DFT results

Task: estimate the LDA result for tetragonal MgY3Al2 intermetallic (space group P4/mmm).
Answer: electronic density of states near the Fermi level (within about 0.4 eV) 0.626 states/eV per atom

Task: estimate the rVV10 result for monoclinic ZrSnS2TeSe (space group Pm) (1/1 superlattice).
Answer: theoretical bandgap 0.00 eV

Q: What does HSE06 give for tetragonal Mg4Ru2CuAg intermetallic (space group P4/mmm) (1/1 superlattice)?
A: The theoretical bandgap is 0.00 eV.

Task: estimate the PBEsol result for monoclinic Ru2BiSb (ruthenium bismuth antimonide) (space group P21/c) (2/2 superlattice).
Answer: E_f 0.11 eV atom⁻¹

Q: What does HSE06 give for Ca2Pd4SnGeSi2 (space group P4mm) (1 + 1 superlattice)?
A: The V/N is 19.0 Å³ per atom.

Q: What does r2SCAN give for orthorhombic Ta4CoNi intermetallic (space group Cmme) (1/1 superlattice)?
A: The theoretical bandgap is 0.00 eV.

Task: estimate the r2SCAN result for tetragonal Ta2VMn intermetallic (space group P4/mmm).
Answer: V/N 14.9 Å³ per atom

Task: estimate the PET-OMat-S (machine-learned potential) result for HfTiCr4 (space group Pmma) (2 + 2 superlattice).
Answer: V/N 14.1 Å³ per atom

Q: What does HSE06 give for InAl2GaP2Sb2 (space group P1)?
A: The length of lattice vector a is 5.905 Å, the lattice parameter b is 5.916 Å, the unit-cell parameter c is 7.176 Å, the ρ is 4.407 g/cm^3, the average distance from each atom to its closest neighbor is 2.474 Å and the avg. distance from P to its 4 NNs is 2.436 Å.

Task: estimate the PBEsol result for Hf2Au2InGa (space group R3m) (1 + 1 superlattice).
Answer: E_f -0.48 eV atom⁻¹

Task: estimate the PBEsol result for VCrW6 (space group Pmmn) (2 + 2 superlattice).
Answer: V/N 14.9 Å³ per atom

Q: What does HLE17 give for GeS2 (space group I-42d)?
A: The theoretical bandgap is 3.00 eV.
As measured, GeS2 (amorphous, glass) has an optical gap of 3.2 eV (approximate).

Task: estimate the revTPSS result for hcp Ta.
Answer: theoretical bandgap 0.00 eV
Measurements on Ta (phase not stated) find a band gap of 0 eV (a metal, no gap).

Q: What does SOGGA11 give for Pd4Ag2ZnHg (space group Pmma) (2 + 2 superlattice)?
A: The V/N is 16.7 Å³ per atom.

Task: estimate the PBEsol+SOC result for tetragonal Rb2MnBr2Cl2 (space group I4/mmm) (1/1 superlattice) (remark: not the ground state; doubtful).
Answer: electron effective mass 1.24 m_0

Q: What does PET-OMat-S (machine-learned potential) give for tetragonal TlAgSe (thallium silver selenide) (space group P4/nmm)?
A: The V/N is 26.6 Å³ per atom.
When TlAgSe (Pnma) is measured, the volume is 25.11 Å³/atom (diffraction).

Task: estimate the optB88-vdW result for hexagonal Y2Pt4PbGe (yttrium platinum lead germanide) (space group P-6m2) (2/2 superlattice).
Answer: theoretical bandgap 0.00 eV

Q: What does PBEsol give for La2Au8InAg (space group P-4m2) (1 + 1 superlattice)?
A: The Debye temperature from elastic constants is 153.5 K.

Task: estimate the LAK result for trigonal Fe6RuIr intermetallic (space group P-3m1) (2/2 superlattice).
Answer: electronic density of states near the Fermi level (within about 0.4 eV) 1.171 states/eV per atom

Q: What does r2SCAN give for monoclinic ZrTiGaC (zirconium titanium gallium carbide) (space group Pm) (1/1 superlattice)?
A: The theoretical bandgap is 0.00 eV.

Q: What does optB88-vdW give for NiCuSn4 (space group P4/mmm) (remark: doubtful: it includes the strain energy of another functional's geometry)?
A: The E_f is 0.06 eV atom⁻¹.

Q: What does revTPSS give for hexagonal Mg2Pt2AlGa intermetallic (space group P-6m2) (1/1 superlattice)?
A: The electronic density of states near the Fermi level (within about 0.4 eV) is 0.303 states/eV per atom.

Q: What does r2SCAN give for monoclinic Sn2Ge2SeSTe2 (space group Pc) (2/2 superlattice) (remark: doubtful)?
A: The hole conductivity effective mass (directional harmonic mean) is 0.210 m_0.

Task: estimate the PBEsol result for VWC2 (space group Imm2).
Answer: V/N 9.7 Å³ per atom

Task: estimate the SOGGA result for Pd4Al3Ga3 (space group P2/m) (1 + 1 superlattice) (remark: doubtful: it includes the strain energy of another functional's geometry).
Answer: E_f -0.66 eV atom⁻¹

Task: estimate the PBEsol result for rhombohedral HfIrNiSi3 (hafnium iridium nickel silicide) (space group R3m).
Answer: E_f -0.65 eV atom⁻¹

Q: What does HSE06 give for monoclinic Pd2AlSn intermetallic (space group P21/c) (2/2 superlattice)?
A: The V/N is 17.3 Å³ per atom.

Task: estimate the vdW-DF2 result for trigonal MgCo2Zn3Sn2 intermetallic (space group P3m1) (remark: doubtful: it includes the strain energy of another functional's geometry).
Answer: E_f 0.13 eV atom⁻¹

Q: What does HSE06 give for orthorhombic Pt5Sn intermetallic (space group Cmmm)?
A: The theoretical bandgap is 0.00 eV.

Q: What does MACE-MPA-0 (machine-learned potential) give for Mo2B3 (space group Cmcm)?
A: The E_f is -0.40 eV atom⁻¹.

Q: What does HSE06 give for cubic YCu4In intermetallic (space group F-43m)?
A: The theoretical bandgap is 0.00 eV.

Task: estimate the PBEsol+DMFT result for hexagonal Cu3Ni3Sn2 intermetallic (space group P-6m2) (1/1 superlattice).
Answer: theoretical bandgap 0.00 eV